At the PBEsol level, a sheet of MoSSe (+2% biaxial strain in its plane) (remark: doubtful) shows an electron affinity of 4.08 eV.

At the rev-vdW-DF2 level, Mo3VS2Te6 (Pmm2) (-3% biaxial strain in the (010) plane) shows a volume of 22.9 Å³/atom.

According to r²SCANh, GaAl₂N₃ (No. 156) (constrained to the InAl₂N₃ lattice) has a calculated direct band gap of 3.358 eV. Experimentally, GaAl2N3 (alloy, P63mc) has a band gap of 4.87 eV (film, optical transmittance and reflectance).

At the HSE06@PBE level, α-Si₃N₄ (-1% biaxial strain parallel to (0001)) shows a calculated E_gap of 6.28 eV. Measurements on unstrained Si3N4 (P31c) find an optical gap of 5.6 eV (powder, diffuse reflectance edge).

According to PBE, gamma-Li3AsO4 (Pnma) has a volume of 11.1 Å³/atom.

At the SevenNet-0+D3(BJ) (machine-learned potential) level, RbAgSe (No. 139) shows an E_form of -0.63 eV per atom.

According to vdW-DF-C09, CuCoTiO₄ (No. 74) has a calculated direct band gap of 0.537 eV.

According to HSE06@PBE, CdSn₃Mg₂O₆ (No. 99) has a calculated E_gap of 1.92 eV.

At the r2SCAN level, Zr₂TiGeO₈ (No. 8) (+2% biaxial strain parallel to (100)) shows a lattice parameter along the a axis of 12.34 angstrom, a unit-cell edge length b of 3.929 angstrom, a cell length c of 6.992 angstrom, a mass per unit volume of 4.424 g/cc, an average nearest-neighbor distance of 1.896 angstrom and a shortest bond length from Ti to its first coordination sphere of 1.815 angstrom.

According to GW (G0W0@PBE), RuSi (No. 198) (constrained to the FeSi lattice) (remark: doubtful: the step to a band edge, which was taken from another method's bands, may not hold here) has a calculated direct band gap of 0.579 eV. Experiment gives unstrained RuSi (P213) a band gap of 0.26 eV (electrical transport).

At the PBE level, Ga2NP (P3m1) (P3m1 order with 38% unlike pairs) shows a mass per unit volume of 4.750 g/cc, an average nearest-neighbor distance of 2.097 angstrom, a lattice parameter along the a axis of 3.556 angstrom and a cell length c of 23.55 angstrom.

According to r2SCAN, Pb2SSe (C2/m) has a Debye temperature derived from elastic moduli of 215.6 K.

At the PBEsol level, SnSi₃CGe₃ (No. 8) (uniaxial strain ε = +1% along [100]) (remark: doubtful: the gap is so narrow that the bands may be crossed or inverted) shows a calculated direct band gap of 0.165 eV.

According to PBE, a sheet of NiOCl has a work function φ of 5.91 eV.

At the PET-OMAD-S (machine-learned potential) level, GaAlAsSb (No. 156) (+2% equibiaxial strain in (0001), other strain components zero) shows a strain energy of 8.415 meV/atom and a ⟨σ_∥⟩ (tension positive) of 2.555 GPa.

According to r2SCAN, K2NiF4-type Ca₂SiO₄ (+2% equibiaxial strain in (110), other strain components zero) has a calculated E_gap of 4.84 eV.

At the PBE level, In₂O (No. 224) shows a volume of 22.4 Å³/atom.

According to PBEsol, wurtzite GaSb (P63mc) (remark: without LO-TO splitting) has a maximum zone-center phonon frequency (no LO-TO splitting) of 223 1/cm. When GaSb (F-43m) is measured, the highest zone-centre phonon is 226 cm⁻¹ (by Raman scattering, on a bulk sample).

According to LDA, PbHfO₃ (No. 99) has an energy relative to the Pm-3m phase of -31.31 meV/atom.

At the PBE level, HfO2 (P42/nmc) (-1% uniaxial strain along [001]) shows a strain energy of 1.106 meV/atom and an applied uniaxial stress (σ > 0 for tension) of -2.834 GPa.

At the rev-vdW-DF2 level, Sn4S3Se4Te (P3m1) (-3% uniaxial strain along [0001]) shows a N(E) within ~0.4 eV of E_F of 0.192 states/eV per atom, a strain energy of 2.220 meV/atom and an applied uniaxial stress (σ > 0 for tension) of -0.938 GPa.

According to LDA, TiCrC₂ (No. 123) (remark: not the ground state; doubtful) has an elastic stiffness constant C44 of 190.2 GPa, a Poisson's ratio (Voigt–Reuss–Hill average) of 0.237, an aggregate compressional wave velocity V_P of 10.05 km/s, a transverse acoustic velocity v_T in polycrystalline form of 5.898 km/s and a Debye temperature derived from elastic moduli of 943.8 K.

At the HSE03 level, wurtzite MgSe (+4.5% biaxial strain parallel to (11-20)) shows a calculated direct band gap of 2.942 eV. In experiments on unstrained MgSe (zincblende, F-43m), the band gap is 4.0 eV.

According to MACE-MPA-0 (machine-learned potential), SnTiSi₂O₈ (No. 47) has a volume of 9.9 Å³/atom.

At the r²SCAN+rVV10 level, TlCu₇O₄ (No. 10) shows a calculated E_gap of 0.46 eV.

At the r²SCANh level, Ca₂TiSnO₆ (No. 123) shows a calculated E_gap of 3.14 eV.

At the PBEsol level, FeRhNi₂ (No. 156) shows a N(E) within ~0.2 eV of E_F of 1.563 states/eV per atom, a mean Fermi velocity ⟨v_F⟩ of 2.073 10⁵ m/s, a degree of spin polarisation around E_F of -37.63 % and a largest local magnetic moment (spin contribution) of 2.686 μ_B.

According to PBE, antifluorite Li₂Se (+0.5% biaxial strain parallel to (110)) has a static ε_r of 8.3.

At the PBE level, Cu₆In₃Al₂GaO₁₂ (No. 162) shows a calculated direct band gap of 0.623 eV.

According to vdW-DF-C09, Fe2PtNi9 (P4/mmm) has a magnetic moment per atom of 0.93 Bohr magnetons per atom.

According to MACE-MPA-0 (machine-learned potential), AuAg₉InSn (No. 6) has a volume of 18.8 Å³/atom.

At the PET-MAD-S 1.6 (machine-learned potential) level, 2H-CuInO2 (P63/mmc) (+1.6% biaxial strain in the (11-20) plane) shows a strain energy of 5.687 meV/atom and a ⟨σ_∥⟩ (tension positive) of 4.130 GPa.